DFT results

In experiments on LaRh3B2 (P6/mmm), the volume is 13.63 Å³/atom (diffraction). According to LDA, LaRh3B2 (P6/mmm) (compare: mixture) has a LDA equilibrium volume of 13.08 Å^3/atom and an energy of formation ΔEf (DFT-LDA) of -0.694 eV per atom.
At the LDA level, orthorhombic BaNiP (No. 62) (compare: structure) shows a LDA equilibrium volume of 21.30 Å^3/atom and an energy of formation ΔEf (DFT-LDA) of -0.924 eV per atom.